First-principles data

r2SCAN meta-GGA run on CoNi4Rh2Ir [P2/m] finished: calculated energy band gap = 0.00 eV
HSE06 hybrid DFT run on tetragonal TiRb2IBr5 [I4mm, tetragonal] finished: calculated energy band gap = 2.13 eV
HSE06 hybrid DFT run on orthorhombic Ba4SbS2 [Cmcm, orthorhombic] finished: calculated energy band gap = 0.08 eV
r2SCAN meta-GGA run on monoclinic Sn2FeLa2 [C2/m, monoclinic] finished: calculated energy band gap = 0.00 eV
r2SCAN+rVV10 run on rhombohedral RbAsPo2 [R-3m, rhombohedral] finished: calculated energy band gap = 0.26 eV
HSE06 hybrid DFT run on monoclinic ScSr2LiB4O10 [P2_1/c, monoclinic] finished: calculated energy band gap = 6.76 eV
r2SCAN+rVV10 run on monoclinic C10H17O2PS [C2, monoclinic] finished: calculated energy band gap = 5.18 eV
HSE06 hybrid DFT run on triclinic Mo2Ba5N7 [P-1, triclinic] finished: calculated energy band gap = 1.68 eV
HSE06 hybrid DFT run on MgAs2O4 [P42/mbc] finished: calculated energy band gap = 4.16 eV
r2SCAN meta-GGA run on tetragonal RuCoSrP2 [I-4m2, tetragonal] finished: calculated energy band gap = 0.00 eV
HSE06 hybrid DFT run on orthorhombic TeO2 [Fdd2, orthorhombic] finished: calculated energy band gap = 4.40 eV [measured: TeO2 (amorphous): optical gap 3.79 eV (bulk glass)]
HSE06 hybrid DFT run on triclinic Ti2S3O12 [P-1, triclinic] finished: calculated energy band gap = 2.89 eV
HSE06 hybrid DFT run on RuCd2H6 [Fm-3m] finished: calculated energy band gap = 3.92 eV
HSE06 hybrid DFT run on monoclinic MnY2Na3O6 [C2/m, monoclinic] finished: calculated energy band gap = 2.48 eV
HSE06 hybrid DFT run on orthorhombic Ta2SrO6 [Pnma, orthorhombic] finished: calculated energy band gap = 4.86 eV [measured: band gap 4.4 eV (orthorhombic)]
HSE06 hybrid DFT run on orthorhombic Eu2SrNa3Sb2As [Amm2, orthorhombic] finished: calculated energy band gap = 1.15 eV
HSE06 hybrid DFT run on rhombohedral Mn4YSe8 [R-3m, rhombohedral] finished: calculated energy band gap = 0.00 eV
HSE06 hybrid DFT run on rhombohedral BiBaO3 [R-3, rhombohedral] finished: calculated energy band gap = 0.76 eV
r2SCAN meta-GGA run on Rb3RuO5 [P3121] finished: calculated energy band gap = 0.33 eV
r2SCAN+rVV10 run on rhombohedral YHBr2 [R3m, rhombohedral] finished: calculated energy band gap = 4.00 eV
GW (G0W0@r2SCAN) run on monoclinic V3CaO8 [C2/m, monoclinic] finished: calculated energy band gap = 1.53 eV
HSE06 hybrid DFT run on monoclinic C12H9N2O5PV [P2_1/m, monoclinic] finished: calculated energy band gap = 2.95 eV
HSE06 hybrid DFT run on monoclinic CuAsSe2 [Cm, monoclinic] finished: calculated energy band gap = 0.17 eV
HSE06 hybrid DFT run on orthorhombic BiAgOS [Pcca, orthorhombic] finished: calculated energy band gap = 1.96 eV [measured: BiAgOS (tetragonal ZrSiCuAs type, P4/nmm): band gap 1.5 eV (powder, diffuse reflectance UV-Vis)]